compound; symmetry; functional; remark; net moment [μB per atom]; measured
Ba₂Mn₃ZnAs₄; C222, orthorhombic; r2SCAN; -; 0.50; -
Sr₃Co₂IrO₉; Cm, monoclinic; r2SCAN+U; -; 0.00; -
cobalt thiocyanate; P1̄, triclinic; r2SCAN+rVV10; -; 0.00; -
Mg₂TiC₂; P3̄m1, trigonal; r2SCAN; -; 0.00; -
Rb₃NCl₆; Immm, orthorhombic; r2SCAN; -; 0.00; -
RhPb; Pm3̄m, cubic; r2SCAN; -; 0.00; -
W₂IrB₂; Fddd, orthorhombic; r2SCAN; -; 0.00; -
Ta₃Os; P4/mmm, tetragonal; r2SCAN; -; 0.00; -
Li2CoCl4; Fd-3m; r2SCAN+U; -; 0.00; Li2CoCl4 (Cmmm): saturation moment per atom 0.34 μB (powder, in a saturating field, 2.5 K, SQUID magnetisation at 70 kOe)
La₂AuIn; P4/mmm, tetragonal; r2SCAN; -; 0.00; -
RbNbF₃; Pm3̄m, cubic; r2SCAN; -; 0.00; -
Nd₃Ta₂N₆; I4/mmm, tetragonal; PBE; 4f moments left out; 0.00; -
W₂OsB₂; Pnnm, orthorhombic; r2SCAN; -; 0.00; -
ScMgPt₂; Fm3̄m, cubic; PBE; -; 0.00; -
TmPt2Al; Fm-3m; PBE; 4f moments left out; 0.00; -
Li₁₁Sm₂Ir₃; P4/mmm, tetragonal; r2SCAN; 4f moments left out; 0.00; -
LiBaNbO₄; P4/nmm, tetragonal; r2SCAN; -; 0.00; -
HgCdP4N8; P-4; r2SCAN; -; 0.00; -
Rb₂Pt₃S₄; Fmmm, orthorhombic; HSEsol; -; 0.00; -
Sr₂MgP₂; Ibam, orthorhombic; HSE06; -; 0.00; -
CaPb₃; Pm3̄m, cubic; PBE; -; 0.00; -
La₂MnGaO₆; P2₁/c, monoclinic; r2SCAN+U+rVV10; the magnetic order is undecided; 0.00; -
Na₆O₂Se; Fm3̄m, cubic; r2SCAN; -; 0.00; -
CeSc₄GaAl₄; R3̄m, rhombohedral; r2SCAN; -; 0.00; -
TiMo₂H₆; Immm, orthorhombic; r2SCAN; -; 0.00; -
YHf₂N₂; P3̄m1, trigonal; r2SCAN; -; 0.08; -
TaPd; P4/nmm, tetragonal; PBE; -; 0.00; -
sulfur dibromide; P1̄, triclinic; r2SCAN+D4; -; 0.00; -
U₂TcN₂; I4/mmm, tetragonal; r2SCAN; -; 0.59; -
Li₂CdSiS₄; Pc, monoclinic; HSEsol; -; 0.00; -
Ba2PbMnO6; Fm-3m; PBE; -; 0.30; -
LaHfN2F; I4/mcm; HSE06; -; 0.00; -